First-principles data

According to PBE0@PBE, Li2BiNbO6 (R3) (-1.5% biaxial strain in the (0001) plane) has a computed band gap of 3.85 eV. According to PBEsol, Ca$_{2}$HfSnO$_{6}$ (P4/mmm, #123) (keeping the Sr$_{2}$HfSnO$_{6}$ lattice) has a computed band gap of 2.56 eV. Measurements on Re3B (Cmcm) at ambient pressure find a band gap of 0 eV (a metal, no gap). At the PBEsol level, Re3B (Cmcm) (at 9 GPa) shows a computed band gap of 0.00 eV. According to HSE06@PBE, GaAlAsP (Cm, #8) has a computed band gap of 2.15 eV. At the LDA level, CdZnW2O8 (P2) (+3% uniaxial strain along [010], other dimensions held) shows a computed band gap of 2.78 eV. At the HSE06@PBE level, W4S5Se3 (Cm) (Cm order with 35% unlike pairs) shows a computed band gap of 1.32 eV. According to PBEsol, InGaAsP (Cm) (-2% biaxial strain in the (010) plane) has a computed band gap of 0.23 eV. At the HSE06@PBE level, Ga$_{8}$TeSe$_{7}$ (P3m1, #156) (uniaxial strain ε = +0.5% along [11$\bar{2}$0]) shows a computed band gap of 1.16 eV. According to rSCAN, trigonal Pb₂Zn₂SeSTe₂ (P3m1) (remark: doubtful: the cell isn't fully relaxed) has a computed band gap of 0.86 eV. According to GW (G₀W₀@PBE), SnSi2O6 (C2) has a computed band gap of 5.95 eV. According to HSE06@PBE, InGaSSe (P-6m2) (-1% uniaxial strain along [1-100]) has a computed band gap of 1.37 eV. In the lab, unstrained GaAs (zincblende, F-43m) shows a band gap of 1.43 eV. At the r²SCAN level, GaAs (F$\bar{4}$3m, #216) (keeping the GaP lattice) shows a computed band gap of 1.51 eV. According to B3LYP, Cd2HgSe3 (P3m1) has a computed band gap of 0.99 eV. At the HSE06 level, YGaN2 (P3m1) (+2.4% biaxial strain in the (0001) plane) shows a computed band gap of 1.68 eV. According to LDA, HfZr$_{3}$Se$_{8}$ (P$\bar{3}$m1, #164) (under biaxial strain of +1.5% in the (0001) plane) has a computed band gap of 0.00 eV. At the PBE0@PBE level, Sr$_{2}$HfGeO$_{6}$ (Fm$\bar{3}$m, #225) shows a computed band gap of 6.68 eV.